Calculated properties

optB86b-vdW gives V₆Pd₂CuAu intermetallic [Amm2] (-3% strain applied along the [001] axis) a calculated bandgap energy of 0.00 eV.
HSE06 predicts that cubic strontium fluoride has a calculated bandgap energy of 9.04 eV.
HSEsol gives Al₂B₂P₃As [P3m1] a calculated bandgap energy of 0.63 eV.
LDA gives the molybdenum vanadium carbide Mo₂VC₂ [R3̄m] (fixed Ta₂VC₂ cell) a calculated bandgap energy of 0.00 eV.
HSE06 gives ZnCd₄STe₄ [Cm] a calculated bandgap energy of 1.49 eV.
LDA gives chalcopyrite zinc tin arsenide (remark: doubtful: the gap is so narrow that the bands may be crossed or inverted) a calculated bandgap energy of 0.05 eV. Measurements on it find a band gap of 0.7 eV (polycrystal, thermal gap from Arrhenius slope of high-temperature conductivity).
LAK predicts that Pt3Cu5 [R-3m] has a calculated bandgap energy of 0.00 eV.
HSE06 gives anatase hafnium oxide (+1% strain applied along the [001] axis) a calculated bandgap energy of 6.16 eV. As measured, unstrained HfO2 (phase not stated) has a band gap of 5.68 eV (approximate value).